First-principles data

When Sc6Zr3SO2 in C2/m is calculated with AM05, the density of states within about 0.4 eV of the Fermi level is 0.970 states/eV per atom.
We ran HSE06 on cubic RePd12 in #204 and found that its density of states within about 0.4 eV of the Fermi level is 0.677 states/eV per atom, its shear modulus (Hill average) is 55.97 GPa, its Young's modulus (Hill average) is 150.9 GPa, its elastic constant C11 is 245.7 GPa, its elastic constant C12 is 126.0 GPa and its elastic constant C44 is 53.51 GPa.
We ran LDA on hexagonal LaNiSb in #194 and found that its density of states within about 0.4 eV of the Fermi level is 0.619 states/eV per atom.
When monoclinic Ta2Nb2Cr6CoNi in #10 is calculated with SCAN+rVV10, the density of states within about 0.4 eV of the Fermi level is 1.212 states/eV per atom.
When monoclinic PdSnSe4 in #14 is calculated with SCAN+rVV10, the density of states within about 0.4 eV of the Fermi level is 0.318 states/eV per atom and the energy relative to the C2/m structure is 144.0 meV/atom.
When orthorhombic VCoGe in #62 ((100) biaxial strain, ε = +2%) is calculated with PBEsol, the density of states within about 0.4 eV of the Fermi level is 1.018 states/eV per atom, the energy relative to the unstrained cell is 10.45 meV/atom and the mean in-plane stress, positive in tension is 6.449 GPa.
When tetragonal Sn3Hg3Se5Te in #99 is calculated with PBEsol, the density of states within about 0.4 eV of the Fermi level is 0.317 states/eV per atom.
When Ta2Pt2S6TeSe in Cm is calculated with r²SCAN+D3(BJ), the density of states within about 0.4 eV of the Fermi level is 0.372 states/eV per atom.
We ran HSE03 on tetragonal PtMn in #123 ((100) biaxial strain, ε = +2%) (remark: doubtful: the run may have ended in a false, metastable or unconverged electronic or spin state) and found that its density of states within about 0.4 eV of the Fermi level is 0.293 states/eV per atom.
We ran AM05 on cubic YFe4Cu3O12 in #204 (magnetic configuration: parallel) and found that its density of states within about 0.4 eV of the Fermi level is 0.617 states/eV per atom, its spin polarisation near the Fermi level is -20.81 % and its largest spin moment on one atom is 2.032 μB.
We ran PBEsol on tetragonal ZrNb2Mn3 in #139 and found that its density of states within about 0.4 eV of the Fermi level is 0.752 states/eV per atom, its spin polarisation near the Fermi level is -2.69 % and its largest spin moment on one atom is 0.050 μB.
We ran revTPSS on tetragonal Ag5SbO4S in #129 (constrained to the Ag5SbO4Se lattice) and found that its density of states within about 0.4 eV of the Fermi level is 0.147 states/eV per atom.
We ran vdW-DF on LuWO4 in C2/c and found that its density of states within about 0.4 eV of the Fermi level is 0.482 states/eV per atom.
We ran LDA on Co2PtAl4 in R-3m (R-3m order with 50% unlike pairs) and found that its density of states within about 0.4 eV of the Fermi level is 0.472 states/eV per atom.
When tetragonal ScNi2Si3 in #139 (uniaxially strained by +3% along [100]) is calculated with r2SCAN, the density of states within about 0.4 eV of the Fermi level is 0.466 states/eV per atom, the energy relative to the unstrained cell is 6.944 meV/atom and the uniaxial stress, positive in tension is 5.499 GPa.
We ran rVV10 on UCu2Si2 in I4/mmm and found that its density of states within about 0.4 eV of the Fermi level is 1.042 states/eV per atom and its largest spin moment on one atom is 2.100 μB. In experiments on UCu2Si2 (I4/mmm), the ordered moment is 2 μB (for U, neutron powder diffraction).
We ran BEEF-vdW on rhombohedral Nb8CuNi3Al12 in #166 and found that its density of states within about 0.4 eV of the Fermi level is 0.582 states/eV per atom.
When monoclinic Hf5ZrC4N2 in #12 is calculated with r2SCAN, the density of states within about 0.4 eV of the Fermi level is 0.153 states/eV per atom.
We ran HSEsol on Sc4BiSe3 in Pmmm and found that its density of states within about 0.4 eV of the Fermi level is 0.460 states/eV per atom.
When Ni8B3C in P422 (+2.4% biaxial strain in the (110) plane) is calculated with LDA, the density of states within about 0.4 eV of the Fermi level is 0.629 states/eV per atom.
We ran LDA on cubic Cu4P6N12O in #217 and found that its density of states within about 0.4 eV of the Fermi level is 0.553 states/eV per atom, its spin polarisation near the Fermi level is -25.20 % and its largest spin moment on one atom is 0.465 μB.
When orthorhombic InSb in #63 ((010) biaxial strain, ε = -1%) is calculated with LDA, the density of states within about 0.4 eV of the Fermi level is 0.405 states/eV per atom.
When monoclinic Ti2V4MoWSi4 in #8 is calculated with r2SCAN, the density of states within about 0.4 eV of the Fermi level is 0.666 states/eV per atom.
When hexagonal ZrAuGa in #187 is calculated with r2SCAN, the density of states within about 0.4 eV of the Fermi level is 0.309 states/eV per atom.
We ran v2-sregTM on orthorhombic Ti5Ru6 in #71 and found that its density of states within about 0.4 eV of the Fermi level is 0.691 states/eV per atom.
When ZrCo6P4 in P-6m2 (+1.2% biaxial strain in the (10-10) plane) is calculated with r2SCAN, the density of states within about 0.4 eV of the Fermi level is 0.660 states/eV per atom, the energy relative to the unstrained cell is 4.164 meV/atom and the mean in-plane stress, positive in tension is 4.966 GPa.
When rhombohedral Ta2Si5C4Ge3 in #160 (external pressure of 1 GPa) is calculated with r2SCAN, the density of states within about 0.4 eV of the Fermi level is 0.355 states/eV per atom.
We ran PBEsol on Ag3Au5Al6 in Amm2 (at 5 GPa) (remark: doubtful) and found that its density of states within about 0.4 eV of the Fermi level is 0.192 states/eV per atom.
When Zr6PdSn in P3 is calculated with HSEsol, the density of states within about 0.4 eV of the Fermi level is 0.727 states/eV per atom.
When tetragonal MgY2Ag in #99 is calculated with OFR2, the density of states within about 0.4 eV of the Fermi level is 1.041 states/eV per atom.
We ran PBEsol on hexagonal Ti3Cu4SiGe in #189 and found that its density of states within about 0.4 eV of the Fermi level is 0.528 states/eV per atom and its energy relative to the P-6 order is 1.082 meV/atom.
We ran PBEsol on orthorhombic AlIn2Sb3 in #44 (uniaxially strained by -1% along [100]) and found that its density of states within about 0.4 eV of the Fermi level is 0.351 states/eV per atom, its energy relative to the unstrained cell is 1.287 meV/atom and its uniaxial stress, positive in tension is -1.536 GPa.